| Formula | Symmetry | System | Functional | Remark | Result | lab value |
|---|---|---|---|---|---|---|
| vacancy-ordered double perovskite K2PtBr6 | Fm-3m | - | vdW-DF-cx | - | volume 29.9 Å³/atom | volume = 30.80 Å³/atom (diffraction) |
| monoclinic InBPAs | Pm | - | MACE-MPA-0 (machine-learned potential) | - | lowest optical phonon at the zone centre (negative if imaginary) 52.04 cm⁻¹ | - |
| hexagonal Sr3Ru2MnO9 | P63mc | - | PBE+U | - | magnetic moment 0.00 μB/atom | - |
| orthorhombic ordered Ge0.375Si0.625 | Pmm2 | (001)-plane biaxial strain: +1% | Tersoff (force field) | without LO-TO splitting | highest zone-center phonon 510 cm-1 | - |
| rhombohedral TiVO3 | R-3 | (0001)-plane biaxial strain: +2% | rSCAN | not the ground state | magnetic moment 0.60 μB/atom | - |
| orthorhombic GaAl2N3 | Cmc21 | shear strain of +3% between the [010] and [100] directions | PBEsol | - | hole mass (harmonic mean over directions) 0.661 m_e; energy relative to the unstrained cell 3.561 meV/atom; shear stress 3.511 GPa | - |
| rhombohedral Zr3Mo3Si2 | R32 | (0001)-plane biaxial strain: +2% | PBE | - | density of states within about 0.2 eV of the Fermi level 1.011 states/eV per atom | - |
| orthorhombic Cr3TlB4 | Pmmm | - | PET-OMat-S (machine-learned potential) | - | formation energy -0.13 eV/atom | - |